Simulation summary

At the r2SCAN+SOC level, orthorhombic ordered MgTe0.2Se0.8 (Immm) (+2% isotropic strain within the (100) plane) shows a theoretical smallest valence-to-conduction band gap at the same k-point of 1.259 eV.
According to DD-r2SCANH, Cs6RbKHg4P4 (Cm) has a theoretical smallest valence-to-conduction band gap at the same k-point of 1.794 eV.
According to HSE06, Ba2BiTaO6 (C2/m) (+1.5% biaxial strain in the (010) plane) has a theoretical smallest valence-to-conduction band gap at the same k-point of 3.554 eV, an E(ε) − E(0) of 4.821 meV/atom and an avg. in-plane stress (+ = tension) of 3.478 GPa. Experiment gives Ba2BiTaO6 (R-3) a band gap of 3.2 eV (film, 40 nm, optical absorption).
According to HSE06, K2CuAgHf2Se6 (Amm2) (on the lattice of K2CuAgHf2S6) has a theoretical smallest valence-to-conduction band gap at the same k-point of 0.912 eV and a median optical transition energy of 5.248 eV.
According to r²SCAN, CsRbSb2O5 (P1) has a theoretical smallest valence-to-conduction band gap at the same k-point of 3.893 eV.
At the SCAN+rVV10 level, Hg2Pb3SSe4 (R3m) shows a theoretical smallest valence-to-conduction band gap at the same k-point of 0.371 eV.
According to MS2, beta-Y2Si2O7 (C2/m) has a theoretical smallest valence-to-conduction band gap at the same k-point of 5.191 eV.
At the PBEsol+D3(BJ) level, α-HgS shows a theoretical smallest valence-to-conduction band gap at the same k-point of 1.619 eV. When it is measured, the band gap is 2.0 eV (α (cinnabar, hexagonal)).
According to HSE06, LaAuSeSO8 (P3m1) has a theoretical smallest valence-to-conduction band gap at the same k-point of 3.336 eV.
At the LDA level, rhombohedral Bi3SbTe6 (R3m) shows a theoretical smallest valence-to-conduction band gap at the same k-point of 0.323 eV.
At the HSE06 level, cubic Ca6HfS8 (Fm-3m) (under uniaxial strain of -3% in the [111] direction) shows a theoretical smallest valence-to-conduction band gap at the same k-point of 3.128 eV, a hole effective mass mh* harmonically averaged over directions of 0.632 m_0, an E(ε) − E(0) of 5.626 meV/atom and a tension-positive uniaxial stress of -2.353 GPa.
At the HSE06 level, orthorhombic La3NbO7 (Cmcm) (under uniaxial strain of +1.6% in the [010] direction) shows a theoretical smallest valence-to-conduction band gap at the same k-point of 4.642 eV, an E(ε) − E(0) of 1.516 meV/atom and a tension-positive uniaxial stress of 2.208 GPa.
At the HSE06+D3(BJ) level, triclinic C25H20BrNO3 (P1) (external pressure of 1.5 GPa) shows a theoretical smallest valence-to-conduction band gap at the same k-point of 4.087 eV.
According to GW (G0W0@PBE), monoclinic C26H28N4O2 (P2_1/c) (external pressure of 0.5 GPa) has a theoretical smallest valence-to-conduction band gap at the same k-point of 3.358 eV.
According to MS2, SrGaSiH (P3m1) has a theoretical smallest valence-to-conduction band gap at the same k-point of 1.516 eV.
According to PBEsol, trigonal Rb2NaTa3O9 (P-3m1) has a theoretical smallest valence-to-conduction band gap at the same k-point of 2.275 eV.
According to r2SCAN+D3(BJ), orthorhombic SeO3 (Cmcm) (external pressure of 1 GPa) has a theoretical smallest valence-to-conduction band gap at the same k-point of 2.445 eV.
At the GW (G0W0@r2SCAN) level, monoclinic Ag6AsPS8 (Pm) (at the lattice parameters of Ag6AsPSe8) shows a theoretical smallest valence-to-conduction band gap at the same k-point of 1.640 eV.
According to HSE06, Sr12Si3GeO4 (Pm) (+3% uniaxial strain along [001]) has a theoretical smallest valence-to-conduction band gap at the same k-point of 0.984 eV.
At the revTPSS level, rhombohedral BaCaScNbO6 (R3) (at the lattice parameters of BaSrScNbO6) shows a theoretical smallest valence-to-conduction band gap at the same k-point of 3.230 eV.
At the GW (G0W0@HSE06) level, monoclinic SO2 (P2_1) shows a theoretical smallest valence-to-conduction band gap at the same k-point of 7.214 eV.
At the GW (G0W0@r2SCAN) level, orthorhombic O (Pnnm) shows a theoretical smallest valence-to-conduction band gap at the same k-point of 7.723 eV.
According to evGW@r2SCAN, hexagonal ordered Ge0.75Si0.25C (P-6m2) (under uniaxial strain of -2% in the [11-20] direction) has a theoretical smallest valence-to-conduction band gap at the same k-point of 2.323 eV.
According to HSE06+D3(BJ), monoclinic C7H3F2N (P2_1/m) has a theoretical smallest valence-to-conduction band gap at the same k-point of 4.587 eV.
At the vdW-DF2 level, monoclinic BiBr3 (P2_1/c) (under uniaxial strain of -0.5% in the [010] direction) shows a theoretical smallest valence-to-conduction band gap at the same k-point of 2.457 eV.
According to PBEsol+D3, orthorhombic ordered In0.25Al0.75P (Amm2) has a theoretical smallest valence-to-conduction band gap at the same k-point of 1.386 eV.
According to r2SCAN+D4, orthorhombic AgAlSe2 (Ibam) has a theoretical smallest valence-to-conduction band gap at the same k-point of 2.315 eV. As measured, AgAlSe2 (chalcopyrite, I-42d) has a band gap of 2.55 eV.
At the GLLB-SC level, trigonal SiSe2 (P-3m1) shows a theoretical smallest valence-to-conduction band gap at the same k-point of 1.806 eV.
At the HISS level, In6AlSb7 (R3) shows a theoretical smallest valence-to-conduction band gap at the same k-point of 1.000 eV and a hole effective mass mh* harmonically averaged over directions of 0.110 m_0.
According to SOGGA11-X, cubic Cs2NaIrO6 (Fm-3m) has a theoretical smallest valence-to-conduction band gap at the same k-point of 3.208 eV.
At the r2SCAN-L level, rhombohedral ZrTiPd2Si2 (R3m) (+2.4% isotropic strain within the (11-20) plane) shows a theoretical smallest valence-to-conduction band gap at the same k-point of 1.068 eV.
According to HSE06, chalcopyrite CdGeAs2 (+0.75% isotropic strain within the (110) plane) has a theoretical smallest valence-to-conduction band gap at the same k-point of 0.476 eV. When unstrained CdGeAs2 (I-42d) is measured, the band gap is 0.57 eV.